First-principles data

According to LDA, AlW (Cmmm) (remark: without LO-TO splitting) has a highest optical phonon frequency at Γ of 366 1/cm. At the r²SCAN level, damiaoite (In₂Pt) ((001) biaxial strain, ε = +2%) (remark: without LO-TO splitting) shows a highest optical phonon frequency at Γ of 144 1/cm. According to SevenNet-l3i5 (machine-learned potential), B20 FeSi ((001) biaxial strain, ε = +0.8%) (remark: without LO-TO splitting) has a highest optical phonon frequency at Γ of 384 1/cm. As measured, unstrained FeSi (cubic B20, P213) has a highest zone-centre phonon of 454 cm⁻¹ (single crystal, 4 K, far-infrared reflectivity). According to Tersoff (force field), ordered Si₀.₅Ge₀.₅ (P3m1) (under uniaxial strain of -0.5% in the [11̄00] direction) (remark: without LO-TO splitting) has a highest optical phonon frequency at Γ of 503 1/cm. When Si0.5Ge0.5 (diamond-type random alloy, Fd-3m) is measured, the highest zone-centre phonon is 490 cm⁻¹ (film, 300 K, Raman scattering). According to PET-OMat-S (machine-learned potential), In₄N₅Y (I4/mmm) (remark: without LO-TO splitting) has a highest optical phonon frequency at Γ of 535 1/cm. According to LDA, ZnSiN2 (R-3m) (remark: without LO-TO splitting) has a highest optical phonon frequency at Γ of 740 1/cm. At the GGA-PBEsol level, TiGeO4 (Cmmm) (on the lattice of HfGeO4) (remark: without LO-TO splitting) shows a highest optical phonon frequency at Γ of 691 1/cm. According to GGA-PBEsol, LiNaO₆Ta₂ (Cmmm) (remark: without LO-TO splitting) has a highest optical phonon frequency at Γ of 904 1/cm. According to GGA-PBEsol, AuInSn (F4̄3m) (remark: without LO-TO splitting) has a highest optical phonon frequency at Γ of 115 1/cm. At the PET-MAD-S 1.6 (machine-learned potential) level, InMo₃ (Fm3̄m) (remark: without LO-TO splitting) shows a highest optical phonon frequency at Γ of 214 1/cm. At the GGA-PBE level, HfSiTi (P6₃/mmc) (remark: without LO-TO splitting) shows a highest optical phonon frequency at Γ of 335 1/cm. At the PET-OMat-S (machine-learned potential) level, ordered Sn₀.₅Ge₀.₅Se (R3̄m) (under uniaxial strain of +1.2% in the [112̄0] direction) (remark: without LO-TO splitting) shows a highest optical phonon frequency at Γ of 149 1/cm. At the MACE-MPA-0 (machine-learned potential) level, AlCoIrTi (Pmmm) (remark: without LO-TO splitting) shows a highest optical phonon frequency at Γ of 345 1/cm. At the SevenNet-l3i5 (machine-learned potential) level, VZrC2 (P4/nmm) (remark: without LO-TO splitting) shows a highest optical phonon frequency at Γ of 806 1/cm. According to PET-OMat-S+D3(BJ) (machine-learned potential), GaNbC2 (P63mc) (remark: without LO-TO splitting) has a highest optical phonon frequency at Γ of 787 1/cm. According to LDA, Si-XII ((0001) biaxial strain, ε = +2%) (remark: without LO-TO splitting) has a highest optical phonon frequency at Γ of 460 1/cm. Measurements on unstrained Si (diamond cubic, Fd-3m) find a highest zone-centre phonon of 520 cm⁻¹ (single crystal, micro-Raman). At the PET-OMAD-S (machine-learned potential) level, BaO₃Ta (Pm3̄m) (under biaxial strain of +3% in the (111) plane, other dimensions fixed) (remark: without LO-TO splitting) shows a highest optical phonon frequency at Γ of 485 1/cm. According to LDA, MgGeN2 (R3m) (remark: doubtful; without LO-TO splitting) has a highest optical phonon frequency at Γ of 838 1/cm. According to GGA-PBEsol, In3Ga2AlSb6 (C2) (remark: without LO-TO splitting) has a highest optical phonon frequency at Γ of 292 1/cm. According to r2SCAN+D3(BJ), fluorite F₂Mg (remark: doubtful; without LO-TO splitting) has a highest optical phonon frequency at Γ of 423 1/cm. As measured, F2Mg (P42/mnm) has a highest zone-centre phonon of 515 cm⁻¹ (polarized Raman scattering at room temperature). According to GGA-PBE, AlIrRuTi (P4mm) ((110) biaxial strain, ε = +3.6%) (remark: without LO-TO splitting) has a highest optical phonon frequency at Γ of 365 1/cm. According to SevenNet-0 (machine-learned potential), wurtzite HgSe (P6₃mc) (fixed CdSe cell) (remark: without LO-TO splitting) has a highest optical phonon frequency at Γ of 166 1/cm. In the lab, unstrained HgSe (F-43m) shows a highest zone-centre phonon of 133 cm⁻¹ (90 K, Raman scattering). According to PET-OMAD-S (machine-learned potential), Sn4SSe3 (P4/mmm) (on the lattice of Pb4SSe3) (remark: without LO-TO splitting) has a highest optical phonon frequency at Γ of 148 1/cm. According to PET-MAD-S 1.6 (machine-learned potential), AsGa₂InSb₂ (I4̄m2) (remark: without LO-TO splitting) has a highest optical phonon frequency at Γ of 185 1/cm.